Calculated properties

Calculations on HgNa2GeO4 (space group Pc) with hybrid DFT (HSE06) yield a calculated least direct gap of 2.99 eV. With hybrid DFT (HSE06), we obtain for Al3Ga4Zn3Ge3N13 (space group P6_3) a calculated least direct gap of 3.33 eV and a calculated band gap with spin-orbit coupling of 3.32 eV. Calculations on Al2BeSiO6 (space group Pna2_1) with DFT (r2SCAN) yield a calculated least direct gap of 6.95 eV. Calculations on silver orthovanadate (space group C2/c) with hybrid DFT (HSE06) yield a calculated least direct gap of 2.46 eV. Calculations on LaTlO3 (space group P6_3cm) with hybrid DFT (HSE06) yield a calculated least direct gap of 2.47 eV and a calculated band gap with spin-orbit coupling of 2.42 eV. Experimentally, AgI (P63mc) has a band gap of 2.8 eV. Experimentally, AgI (iodargyrite, P63mc) has a density of 5.683 g/cm³ (X-ray). Experimentally, AgI (wurtzite, P63mc) has a band gap of 2.8 eV (300 K). With HSE06+D3, we obtain for silver iodide-IV a calculated least direct gap of 2.27 eV, a calculated band gap with spin-orbit coupling of 1.94 eV, a density of 6.65 g/cm³ and an energy above competing phases of 13 meV/atom. Calculations on MgGdLiSiO4F2 (space group I4_1/acd) with hybrid DFT (HSE06) yield a calculated least direct gap of 6.63 eV, a density of 4.71 g/cm³ and an energy above competing phases of 19 meV/atom. With hybrid DFT (HSE06), we obtain for Ba2Zn(BO3)2 (space group R-3m) a calculated least direct gap of 5.66 eV and a calculated band gap with spin-orbit coupling of 5.66 eV. Experimentally, SmZnAsO (P4/nmm) has a band gap of 1.9 eV (optical). Calculations on SmZnAsO (space group R-3m) with hybrid DFT (HSE06) (remark: 4f levels left out) yield a calculated least direct gap of 1.70 eV and a calculated band gap with spin-orbit coupling of 1.45 eV. With hybrid DFT (HSE06), we obtain for aluminum titanate (space group C2/m) a calculated least direct gap of 4.75 eV. With hybrid DFT (HSE06), we obtain for HfZrO4 (space group Pmma) a calculated least direct gap of 5.66 eV. With DFT (r2SCAN), we obtain for ScBi2K2CsO6 (space group P-3) a calculated least direct gap of 3.15 eV. Calculations on IrCo2Cu3O6 (space group C2/m) with DFT (r2SCAN) yield a calculated least direct gap of 0.90 eV. Calculations on ScCu2YTe2Se2 (space group P3m1) with hybrid DFT (HSE06) yield a calculated least direct gap of 1.82 eV and a density of 5.52 g/cm³. Calculations on CdS2 (space group Pbca) with hybrid DFT (HSE06) yield a calculated least direct gap of 2.11 eV and a calculated band gap with spin-orbit coupling of 1.96 eV. Calculations on Sc2TiO5 (space group Cmcm) with hybrid DFT (HSE06) yield a calculated least direct gap of 5.02 eV.